## Nb5Se4 (I4/m)
GGA-PBEsol results
lattice parameter a: 9.857 Å
c lattice constant: 3.403 Å
observed: a = 9.868, c = 3.447 Å (Ti5Te4 type, single crystal, single-crystal X-ray diffraction)

## rhombohedral Sr2CuO2Br (R-3m)
HSE results
lattice parameter a: 4.028 Å
c lattice constant: 28.67 Å
ρ_calc: 4.336 g/cm^3
average nearest-neighbor distance: 2.255 Å
separation of the closest pair of atoms: 1.804 Å
observed: a = 4.024, c = 28.511 Å (diffraction)

## tetragonal Mg5GaSn (P4/mmm), Cd substituting for Ga, on 1 of 8 sublattice sites
PET-MAD-S 1.6 (machine-learned potential) results
substitution energy E_sub: 0.30 eV

## orthorhombic CaYRhGa(010) surface (Amm2), 6.0 Å thin film
r²SCAN results
average nearest-neighbor distance: 2.703 Å
film thickness measured between the outermost atomic centers: 4.535 Å
separation of the closest pair of atoms: 2.444 Å

## CsBeCl3 (C2/m)
r²SCAN results
hole eff. mass (directional harmonic avg.): 4.474 m0

## orthorhombic SrCaZr2O6 (Pmn21)
DD-r²SCANH results
median of the optical transition energies: 11.05 eV

## cubic Mn3CoSi (P213)
GGA-PBEsol results
remark: without LO-TO splitting
highest Γ-point phonon frequency: 448 cm-1

## BaSiGe (P213)
r²SCAN results
enthalpy of formation: -0.50 eV per atom

## rutile VO2 (P42/mnm), W substituting for V, 25% W
TPSS results
average DOS within approximately ±0.4 eV of the Fermi level: 0.391 states/eV per atom
spin polarization around the Fermi energy: 95.67 %
total magnetization of the cell: 5 μ_B
maximum local spin moment: 1.302 μ_B

## La2YSc (R3m), (11-20) surface, 3.5 Å film
GGA-PBEsol results
average DOS within approximately ±0.2 eV of the Fermi level: 2.566 states/eV per atom

## trigonal Mg2ScPd2(0001) surface (P-3m1), 11.0 Å thin film
HISS results
remark: doubtful: it includes the strain energy of another functional's geometry
specific surface energy: 0.76 J/m2

## monoclinic Sr3Zn2Sn4 (C2/m)
GGA-PBEsol results
lowest ω_opt(Γ) (< 0 if imaginary): 23.87 cm-1